DFT-PBEsol run on wolframite-type manganese tungstate (remark: not the ground state) finished: formation energy from the elements = -1.98 eV per atom [lab value: formation enthalpy -1305 kJ/mol (monoclinic, 298 K)]
DFT-PBEsol run on ordered NaCuBr0.5Cl0.5I in P3m1, (1+1) SL finished: formation energy from the elements = -0.93 eV per atom
hybrid DFT (HSE06) run on RbGaAsH in P6_3mc finished: formation energy from the elements = -0.45 eV per atom
PET-OMat-S (machine-learned potential) run on HfZr3Ti3In in P-6m2, (1+1) SL finished: formation energy from the elements = 0.01 eV per atom
hybrid DFT (HSE06) run on Hf2TiN in Cmmm finished: formation energy from the elements = -0.83 eV per atom
DFT (LDA) run on Sr2Mg4CuAu in C2/m, (2+2) SL (remark: doubtful: it includes the strain energy of another functional's geometry) finished: formation energy from the elements = -0.28 eV per atom
MS2 run on ordered AlGaSe1.5S0.5Te in Cm, (1+1) SL (remark: doubtful: it includes the strain energy of another functional's geometry) finished: formation energy from the elements = -0.70 eV per atom
OFR2 run on Hf4Co2NiPd in Pmm2, (1+1) SL (remark: doubtful: it includes the strain energy of another functional's geometry) finished: formation energy from the elements = -0.49 eV per atom
PET-OMAD-S (machine-learned potential) run on RbScSeS in Pm, (3+3) SL finished: formation energy from the elements = -1.68 eV per atom
DFT (LDA) run on Y2H2ClI3 in P3m1 finished: formation energy from the elements = -1.68 eV per atom
PET-OMat-S (machine-learned potential) run on ordered Zr0.5Ti0.5TaV2Ge2 in Pmm2, (1+1) SL finished: formation energy from the elements = -0.51 eV per atom
LAK run on TiVB2 in Pmc2_1, (1+1) SL (remark: doubtful: it includes the strain energy of another functional's geometry) finished: formation energy from the elements = -0.88 eV per atom
DFT (r2SCAN) run on cadmium titanate (CdTiO3) in R3c finished: formation energy from the elements = -2.55 eV per atom [lab value: CdTiO3 (phase not stated): formation enthalpy -1231.8 kJ/mol (298 K)]
PBEsol+D3(BJ) run on BaInSnH in P3m1 (remark: doubtful: it includes the strain energy of another functional's geometry) finished: formation energy from the elements = -0.53 eV per atom
DFT (r2SCAN) run on CuInSe2 in P-4m2 finished: formation energy from the elements = -0.56 eV per atom [lab value: CuInSe2 (I-42d): formation enthalpy -200 kJ/mol]
vdW-DF-cx run on ScSbIn2O6 in R3, (2+2) SL finished: formation energy from the elements = -2.14 eV per atom
vdW-DF3-opt2 run on CsAuHgTeSe in Pmma, (2+2) SL (remark: doubtful: it includes the strain energy of another functional's geometry) finished: formation energy from the elements = -0.47 eV per atom
DFT-PBEsol run on YGa2 in C2/m finished: formation energy from the elements = -0.58 eV per atom [lab value: YGa2 (P6/mmm): formation enthalpy -204.3 kJ/mol (powder, high-temperature direct synthesis calorimetry)]
MACE-MPA-0 (machine-learned potential) run on In3Ga3P4As2 in C222, (1+1) SL finished: formation energy from the elements = -0.30 eV per atom
LAK run on ordered Ba0.5Sr0.5Mg3Ag2 in Pmmm, (1+1) SL (remark: doubtful: it includes the strain energy of another functional's geometry) finished: formation energy from the elements = -0.13 eV per atom
hybrid DFT (HSE06) run on δ-AuSn finished: formation energy from the elements = -0.13 eV per atom [lab value: formation enthalpy -30.5 kJ/mol (at 273 K, by metal solution calorimetry)]
DFT-PBEsol run on niobium gallium carbide (Nb2GaC) in R3m finished: formation energy from the elements = -0.62 eV per atom
N12 run on TaAsP in Cm finished: formation energy from the elements = -0.69 eV per atom
MACE-MPA-0 (machine-learned potential) run on Zn4Ga2MgAl in C2/m, (2+2) SL finished: formation energy from the elements = 0.00 eV per atom